formula  space group  system  measured  method  remark  atomic volume [Å³/atom]
CaZrSiGeO7  P1  -  -  DFT-HSE06  -  13
Sr2RhMnN  P4/mmm  -  -  DFT-PBEsol  -  22
Bi3Se4  R-3m  under 1.5 GPa  Bi3Se4 (R-3m) at ambient pressure: volume = 29.67 Å³/atom (diffraction)  GFN1-xTB (tight binding)  doubtful: it relaxed to a cell whose proportions differ from the given one's by over 8%  25
RuNiAl2  P4/mmm  (100) in-plane biaxial strain of +3%  -  DFT-r2SCAN  -  13
3R-NbS2  R3m  -  -  DFT (LDA)  -  18
NaTbTe2  R-3m  -  -  DFT-r2SCAN  -  32
Zr2Co2GeSb  I-42d  -  -  MACE-MPA-0 (machine-learned potential)  -  18
UCuAs2  P4/nmm  -  -  MACE-MPA-0 (machine-learned potential)  -  19